Simulation summary

Within PBE, Rb2Bi3 [Fmmm, no. 69] is found to have a formation energy of -0.29 eV per atom.
Pb8Se7Te [C2/m, no. 12] was studied in r2SCAN, where its formation energy equals -0.65 eV per atom.
Within r2SCAN, cubic GeTe [Fm-3m] (remark: doubtful: it includes the strain energy of another functional's geometry) is found to have a formation energy of 0.00 eV per atom. When GeTe (R3m) is measured, the formation enthalpy is -7.8 kcal/mol (298 K).
Within optB86b-vdW, Ba2PbGeF12 [C2/m] (remark: doubtful: it includes the strain energy of another functional's geometry) is found to have a formation energy of -3.02 eV per atom.
Within r2SCAN, In4Ga2P3As3 [Cm, no. 8] is found to have a formation energy of -0.39 eV per atom.
Within PET-MAD-S 1.6 (machine-learned potential), Cs4SnPCl3 [P-6m2, no. 187] is found to have a formation energy of -1.37 eV per atom.
Within MACE-MPA-0 (machine-learned potential), MoSTe [P63mc, no. 186] (remark: doubtful: it includes the strain energy of another functional's geometry) is found to have a formation energy of -0.48 eV per atom.
Within PW91, YAlN2 [P4/mmm, no. 123] is found to have a formation energy of -1.06 eV per atom.
YScIn2N4 [R-3m, no. 166] was studied in LDA (remark: doubtful: it includes the strain energy of another functional's geometry), where its formation energy equals -1.31 eV per atom.
Within LDA, GaAl3O6 [R-3, no. 148] is found to have a formation energy of -2.98 eV per atom.
Within PBE, rock-salt CrN [Fm-3m] (remark: not the ground state) is found to have a formation energy of -0.36 eV per atom. Experiment gives it a formation enthalpy of -121 kJ/mol (298 K).
Al6NAs5 [P3m1, no. 156] was studied in LDA, where its formation energy equals -0.45 eV per atom.
MgZn2SeTe2 [Cm, no. 8] was studied in PBEsol, where its formation energy equals -0.61 eV per atom.
Within PBE, yttrium orthoaluminate [Cc, no. 9] is found to have a formation energy of -3.19 eV per atom. Experiment gives YAlO3 (perovskite, Pnma) a formation enthalpy of -1813.4 kJ/mol (298 K).
In4GaPSb4 [Cm, no. 8] was studied in r2SCAN, where its formation energy equals -0.25 eV per atom.
In4Se3S [P3m1, no. 156] (P3m1-type order, 0% pairs of dissimilar atoms) was studied in LAK (remark: doubtful: it includes the strain energy of another functional's geometry), where its formation energy equals -0.73 eV per atom.
Cu2AuSn [Fm-3m, no. 225] was studied in LAK (remark: doubtful: it includes the strain energy of another functional's geometry), where its formation energy equals 0.14 eV per atom.
Within PBE, SnReS4 [P3m1, no. 156] (remark: doubtful: it includes the strain energy of another functional's geometry) is found to have a formation energy of -0.16 eV per atom.
Within RPBE, FeGa2 [P4/mmm, no. 123] is found to have a formation energy of -0.09 eV per atom.
Within PBE, K4Co7Pb2 [R-3m, no. 166] is found to have a formation energy of 0.56 eV per atom.
LaTiNO2 [I212121, no. 24] was studied in MACE-MPA-0 (machine-learned potential), where its formation energy equals -2.83 eV per atom.
PZT 50/50 [Pmm2, no. 25] was studied in PBE, where its formation energy equals -2.41 eV per atom.
ZnSnPAs [P3m1, no. 156] was studied in MACE-MPA-0 (machine-learned potential), where its formation energy equals -0.17 eV per atom.
Within r2SCAN, InAl2AsSb2 [I-4m2, no. 119] (remark: doubtful: it includes the strain energy of another functional's geometry) is found to have a formation energy of -0.33 eV per atom.
Sr2AlMnO5F [Pmmm] was studied in PBE (remark: not the ground state; doubtful: it includes the strain energy of another functional's geometry), where its formation energy equals -2.68 eV per atom.
Within PBEsol, rocksalt potassium bromide [Fm-3m, no. 225] is found to have a formation energy of -1.85 eV per atom. Measurements on KBr (Fm-3m) find a formation enthalpy of -93.7 kcal/mol, or -2.03 eV/atom (NaCl type, 298 K).
Within PBE, bismuth tungstate [Cmce, no. 64] (remark: doubtful: it includes the strain energy of another functional's geometry) is found to have a formation energy of -1.66 eV per atom. As measured, Bi2WO6 (Pca21) has a formation enthalpy of -1441 kJ/mol (oxide-melt solution calorimetry).
Within WC, Ti2RuFeO6 [R3, no. 146] is found to have a formation energy of -2.32 eV per atom.
Within PW91, PbFe2ZrO6 [R3, no. 146] (remark: doubtful: it includes the strain energy of another functional's geometry) is found to have a formation energy of -1.94 eV per atom.
Ti2MoRu [P4/mmm, no. 123] was studied in PBE (remark: doubtful: it includes the strain energy of another functional's geometry), where its formation energy equals -0.40 eV per atom.
rocksalt lanthanum nitride [Fm-3m, no. 225] was studied in PBEsol, where its formation energy equals -1.42 eV per atom. Experiment gives it a formation enthalpy of -299.4 kJ/mol (298 K).
Within r2SCAN+rVV10, MgSn3O4 [P4mm, no. 99] (remark: doubtful: it includes the strain energy of another functional's geometry) is found to have a formation energy of -1.70 eV per atom.